Calculated properties

[HSEsol] NiTa2O6 (P42/mnm) (remark: in its own antiferromagnetic order): magnetization M = 0.0 μ_B/atom
[r²SCAN0] monoclinic CuF2 (P21/c) (remark: in its own antiferromagnetic order): magnetization M = 0.0 μ_B/atom
[LAK] zinc-blende copper(I) chloride (F-43m, cubic): heat of formation = -0.7 eV atom⁻¹; vs experimental value: formation enthalpy -137 kJ/mol, or -0.71 eV/atom (298 K)
[HSEsol] RbH2PO4 (I-42d): theoretical smallest valence-to-conduction band separation at the same k-point = 7.36 eV
[PBE+D3] orthorhombic potassium metavanadate (Pbcm, orthorhombic): heat of formation = -2.4 eV atom⁻¹; vs experimental value: formation enthalpy -1170 kJ/mol (orthorhombic)
[revPBE+D3] NiPS3 (C2/m) (remark: D3 may have made this false): site-resolved spin magnetic moment of Ni = 1.12 μB; vs experimental value: ordered moment 1.05 μB (for Ni, by neutron diffraction)
[LDA] hexagonal PtPb: heat of formation = -0.2 eV atom⁻¹; vs experimental value: formation enthalpy -69 kJ/mol (give or take 0.034, by direct synthesis calorimetry)
[PBE0] cubic Laves phase LaIr2: heat of formation = -0.8 eV atom⁻¹
[GGA-PBEsol] tetragonal calcium tungstate (I41/a, tetragonal): lattice parameter c = 11.247 Å; vs experimental value: a = 5.24, c = 11.35 Å (scheelite, powder, XRD)
[rVV10] orthorhombic molybdenum trioxide: heat of formation = -2.1 eV atom⁻¹; vs experimental value: formation enthalpy -712 kJ/mol (298 K)
[GGA-PBEsol] AgNbO3 (Pbcm): mean atomic volume = 12 Å^3/atom; vs experimental value: volume 12.15 Å³/atom (292 K, diffraction)
[HSE06+D3] orthorhombic BaV2O5(SeO3) (Pnma, orthorhombic): theoretical band gap Eg = 3.3 eV; vs experimental value: band gap 2.13 eV (powder, UV-vis diffuse reflectance)
[revPBE+D3] 1:2 ordered perovskite barium magnesium niobate: high-frequency dielectric constant = 4.83
[r²SCAN0] tetragonal KO2 (I4/mmm): mean atomic volume = 17 Å^3/atom; vs experimental value: volume 18.16 Å³/atom (diffraction)
[r²SCAN+D3] monoclinic lithium triniobate (P21/c, monoclinic): a-axis length = 7.453 Å, lattice parameter b = 5.006 Å, lattice parameter c = 15.260 Å, beta = 107.39 °; vs experimental value: a = 7.456 Å (powder X-ray diffraction, on the paper's own axes)
[B3LYP] bismuthinite (bismuth sulfide): theoretical smallest valence-to-conduction band separation at the same k-point = 2.49 eV; vs experimental value: Bi2S3 (Pnma): smallest direct gap 1.7 eV (electrodeposited film)